orthorhombic InYBa$_{2}$Te$_{5}$ in Cmc2$_{1}$, #36
functional: revPBE+D3
ΔE$_{f}$: -1.31 eV per atom

Ba3MgTa2O9 in P-3m1
functional: revPBE
ΔE$_{f}$: -2.85 eV per atom

KOH in P21/c
functional: PBE0
ΔE$_{f}$: -1.36 eV per atom
experimental value: KOH (monoclinic, P21/m): formation enthalpy = -1.467 eV/atom (298.15 K)

vanadium aluminum carbide MAX phase in P6$_{3}$/mmc, #194
functional: r2SCAN+D4
ΔE$_{f}$: -0.61 eV per atom
experimental value: formation enthalpy = -188 kJ/mol (give or take 0.037, at 298 K, from a reaction's equilibrium temperature)

gallium antimonide-I
functional: RPBE
ΔE$_{f}$: -0.19 eV per atom
experimental value: formation enthalpy = -41.9 kJ/mol, or -0.217 eV per atom

full-Heusler TiRu$_{2}$Si
functional: r2SCAN0
ΔE$_{f}$: -1.32 eV per atom

tetragonal Tl$_{2}$TeBr$_{6}$ in P4/mnc, #128
functional: PBE0
ΔE$_{f}$: -0.66 eV per atom

NaCl-type lanthanum antimonide
functional: MS2
ΔE$_{f}$: -1.29 eV per atom
experimental value: formation enthalpy = -70.8 kcal/mol (NaCl type)